DFT results

SrPd₂Ge₂ [I4/mmm] by PBE -> density of electronic states g(E) within roughly 0.2 eV on either side of the Fermi level 0.565 states/eV per atom
MgZnS₂ [Cm], biaxial ε_∥ = +1.2%, (001) plane by r2SCAN -> strain-induced change in total energy 2.235 meV per atom, ⟨σ_∥⟩ (tension positive) 1.458 GPa
Si₂GeO₆ [C222], at p = 20 GPa by HSE06@PBE -> computed smallest direct gap 5.276 eV
1T-niobium diselenide by rVV10 -> ρ 6.129 g/cm3, ⟨d_NN⟩ 2.641 Å, lattice constant a 3.524 Å, cell length c 6.318 Å, mean distance between the niobium site and the 6 closest atoms 2.641 Å [measured: a = 3.53, c = 6.29 Å (CdI2 type, listed with 1050 C); NbSe2 (P63/mmc): density 6.3 g/cm³]
wurtzite indium(III) phosphide [P6₃mc] by LDA -> bulk modulus B 72 GPa [measured: InP (F-43m): bulk modulus 71.1 GPa]
In₅AlSb₄As₂ [Cm] by PBEsol -> mean distance between the antimony site and the 4 closest atoms 2.783 Å
TiO₂ (titania) [P3₂21], -1.6% [11̄00] uniaxial strain by PBEsol -> strain-induced change in total energy 0.860 meV per atom, σ (uniaxial, tension positive) -0.775 GPa
V2GaO4 [Fd-3m] by SevenNet-l3i5 (machine-learned potential) (remark: without LO-TO splitting) -> top zone-centre optical mode 604 cm⁻¹
InGa2AlO6 [Cm] by PW91 -> CBM effective mass 0.23 m_e
CoCu₃ [P6₃/mmc] by PBEsol -> net spin moment 0.33 μB/atom
ScAl5N6 [C2/m], +1% uniaxial strain along [010] by PBEsol (remark: without LO-TO splitting) -> top zone-centre optical mode 745 cm⁻¹
ScIn₂GaN₄ [Cm] by LDA -> CBM effective mass 0.15 m_e
WMoO₆ [P2₁], biaxial ε_∥ = +0.8%, (001) plane by PBEsol -> longest O bond length in the first coordination shell 1.921 Å, strain perpendicular to the (001) plane -0.391 %
Mo₂SSe₂Te [P3m1], biaxial ε_∥ = +1.5%, (0001) plane by PBE+D3(BJ) -> strain perpendicular to the (0001) plane -0.583 %
SnGeTe2 [Pm] by PBEsol -> lattice constant a 4.412 Å, length of lattice vector b 4.289 Å, cell length c 6.149 Å, ρ 6.373 g/cm3, ⟨d_NN⟩ 2.906 Å, lattice angle β of the conventional cell 90.77 deg
AlSi₂NbO₈ [I4̄m2] by MACE-MPA-0+D3(BJ) (machine-learned potential) -> heat of formation -2.83 eV per atom
KNa₂PS₄ [I4̄2m] by LDA -> computed smallest direct gap 2.308 eV
Sn₄S₃Se₄Te [P3m1], uniaxial ε_[0001] = +3%, ε_⊥ = 0 by r2SCAN+D3(BJ) -> density of electronic states g(E) within roughly 0.4 eV on either side of the Fermi level 0.117 states/eV per atom, strain-induced change in total energy 1.655 meV per atom, σ (uniaxial, tension positive) 0.694 GPa
W₂MoReS₈ [P6̄m2], biaxial ε_∥ = -1%, (0001) plane by PBE+D3(BJ) -> strain perpendicular to the (0001) plane 0.573 %
24R-silicon carbide by SCAN -> computed smallest direct gap 3.243 eV [measured: SiC (3C, F-43m): smallest direct gap 6.0 eV (298 K)]
WS₂ (tungsten disulphide) [P6₃/mmc], biaxial ε_∥ = +1.6%, (0001) plane by PBE+D3(BJ) (remark: without LO-TO splitting) -> top zone-centre optical mode 431 cm⁻¹ [measured: unstrained WS2 (P63/mmc): highest zone-centre phonon 438.3 cm⁻¹ (powder, 300 K, infrared reflectance)]
KBaSnNbO₆ [F4̄3m] by HSE06 -> computed smallest direct gap 4.759 eV
orthorhombic yttrium chromite, sheared by +1.2% between the [100] and [001] axes by PBEsol (remark: not the ground state) -> ⟨d_NN⟩ 2.023 Å, shortest O–neighbor distance in the first coordination shell 1.966 Å, longest O bond length in the first coordination shell 2.276 Å
NiCu [Cmmm], at p = 12 GPa by WC -> average v_F 3.423 10⁵ m/s
MoWS2Se2 [P-6m2] by PBE+D3(BJ) -> heat of formation -0.80 eV per atom
In₃AlB₂N₆ [Cm], at p = 5 GPa by SCAN -> hole conductivity effective mass (directional harmonic mean) 0.461 m_e
Sr₆CN₂S [P4/mmm] by PBE -> V/N 25.5 Å³/atom
ZrTiO₄ (zirconium titanate) [P4̄m2] by PBE -> V/N 10.9 Å³/atom
Ti₃NbN₄ [R3̄m], biaxial ε_∥ = +3%, (0001) plane by PBEsol -> lattice constant a 3.085 Å, cell length c 57.85 Å, ρ 6.114 g/cm3, ⟨d_NN⟩ 2.140 Å, shortest Nb–neighbor distance in the first coordination shell 2.196 Å, longest Nb bond length in the first coordination shell 2.201 Å
Li₂ClBr [P3m1], biaxial ε_∥ = -1%, (0001) plane by r2SCAN -> computed band gap 5.78 eV
BaPbZr₂O₆ [Amm2] by PBE -> computed band gap 3.44 eV
RbVCl₃ [P6₃/mmc] by PBE -> lattice constant a 7.148 Å, cell length c 6.243 Å, ρ 2.918 g/cm3, ⟨d_NN⟩ 2.708 Å [measured: a = 7.051, c = 5.985 Å (diffraction)]